With DFT-LDA, we obtain for Ti6CN5 (space group P-3m1) a calculated band gap of 0.0 eV. Calculations on WNb (space group Fd-3m) with r2SCAN+rVV10 yield a calculated band gap of 0.0 eV. With HISS, we obtain for Ag2Al (space group P21/m) a calculated band gap of 0.0 eV. With HSE06 hybrid DFT, we obtain for LaGaSi (space group Pmmm) a calculated band gap of 0.0 eV. Calculations on TlCu3S2 (space group C2/m) with HISS yield a calculated band gap of 1.5 eV. Calculations on KAlSeTe (space group I212121) (+3.6% uniaxial strain along [010], other dimensions held) with mBEEF yield a calculated band gap of 3.2 eV. With HISS, we obtain for LaPtInGa2 (space group F222) a calculated band gap of 0.0 eV. Calculations on TaPt (space group Pmma) with optB86b-vdW yield a calculated band gap of 0.0 eV. Experiment gives TaPt (phase not stated) a band gap of 0 eV (a metal, no gap). With HISS, we obtain for Ca3Pb6BiSb2 (space group C2/m) (fixed Ca3In6BiSb2 cell) a calculated band gap of 0.0 eV. Calculations on SrLaAsS (space group R3m) with TM yield a calculated band gap of 0.7 eV. Calculations on ScGaAlN3 (space group Imm2) with DFT-LDA yield a calculated band gap of 1.5 eV. With r2SCAN+SOC, we obtain for MgCd3S2Se2 (space group R3m) (-1% isotropic strain within the (0001) plane) a calculated band gap of 0.4 eV. Calculations on SrMgZnGa2 (space group I-4m2) (-0.75% isotropic strain within the (110) plane) with HISS yield a calculated band gap of 0.0 eV. Calculations on Pt3Rh (space group Pm-3m) with vdW-DF-C09 yield a calculated band gap of 0.0 eV. Calculations on Ge2PtSe3S3 (space group Cm) with HISS yield a calculated band gap of 1.2 eV. Calculations on orthorhombic HgO (-2% isotropic strain within the (001) plane) with evGW0@r2SCAN yield a calculated band gap of 2.9 eV. Experimentally, unstrained HgO (Pnma) has a band gap of 2.19 eV (powder, photoconductivity).